Ta-W-Al compound TaW2Al6 (C222) / r²SCAN / mean atomic volume: 15.6 Å^3/atom
Ti4TaAl5 (P4/mmm), +0.8% biaxial strain in the (001) plane / EAM (force field) / mean atomic volume: 17.5 Å^3/atom
Fe-Zn compound FeZn13 (C2/m), +1.2% isotropic strain within the (001) plane / r²SCAN / mean atomic volume: 14.1 Å^3/atom; vs measured: unstrained FeZn13 (C2/m): volume = 14.66 Å³/atom (293 K, diffraction)
MoWTe4 (P-6m2) / r2SCAN+rVV10 / mean atomic volume: 25.8 Å^3/atom
Ag-Zn compound Ag5Zn3 (Amm2) / r²SCAN / mean atomic volume: 16.1 Å^3/atom
SnCd6Se5Te2 (R3m) / GGA-PBEsol / mean atomic volume: 30.8 Å^3/atom
Ta2GaC (P63/mmc), at 15 GPa / PET-OMat-S (machine-learned potential) / mean atomic volume: 13.5 Å^3/atom
SnS2O8 (C2/m), at 3 GPa / rev-vdW-DF2 / mean atomic volume: 11.9 Å^3/atom
PbCd2SeTe2 (Cm) / GGA-PBEsol / mean atomic volume: 35.0 Å^3/atom
Ti-Ta-Co compound TiTa3Co8 (P3m1) / GGA-PBEsol / mean atomic volume: 12.1 Å^3/atom
Mg-Zr-Co-In compound MgZrCoIn (P4/nmm) / GGA-PBEsol / mean atomic volume: 17.9 Å^3/atom
Co-Fe-Pt-Ni compound Co2Fe2PtNi3 (I4mm) / r²SCAN / mean atomic volume: 11.6 Å^3/atom
KLuO2 (potassium lutetium oxide) (P63/mmc) / HSE / mean atomic volume: 15.5 Å^3/atom
Cu-Ag-Al compound Cu4AgAl5 (P4/mmm), -1.2% uniaxial strain parallel to [110] / HSE / mean atomic volume: 14.1 Å^3/atom
PbAg2GeS3Se (P21) / HSE / mean atomic volume: 24.2 Å^3/atom
C16H14IN3Te2 (P1) / r2SCAN+D3(BJ) / mean atomic volume: 12.4 Å^3/atom